According to r2SCAN, ScHfSi$_{2}$ [P2$_{1}$/m] has a bulk modulus B of 132 GPa.
According to r2SCAN+rVV10, SrCa$_{2}$N$_{2}$ [P-3m1] has a ΔE$_{f}$ of -0.88 eV per atom.
At the r2SCAN+rVV10 level, CoSeO4·5H2O [P-1, triclinic] shows a density of 2.64 g/cm3, an energy relative to the most stable decomposition products of 15 meV atom⁻¹ and an atomization energy per atom of 3.74 eV per atom. As measured, it has a density of 2.512 g/cm³ (triclinic).
According to r2SCAN, TiVH$_{4}$ [R-3m] has a highest magnetic moment on any atom of 1.14 Bohr magnetons, a J$_{s}$ of 0.00 T, a magnitude of the spin polarisation P at the Fermi energy of 0.00 % and a min(E$_{non}$-FM) − E$_{FM}$ of -26 meV per magnetic atom.
At the r2SCAN level, Mn$_{2}$VAl [Fm-3m] shows a ΔE$_{f}$ of -0.36 eV per atom.
According to r2SCAN, the (100) surface of antiperovskite Fe3SnC [Pm-3m] has a surface energy σ of 1.29 J/m².
At the r2SCAN level, LaFe$_{9}$Si$_{4}$ [I4/mcm] shows a magnetization M of 1.55 μB/atom.
According to r2SCAN+rVV10, Cs$_{2}$Se$_{3}$ [Cmc2$_{1}$] has an average volume per atom of 37.0 Å^3/atom. In the lab, Cs2Se3 (Cmc21) shows a volume of 37.86 Å³/atom (diffraction).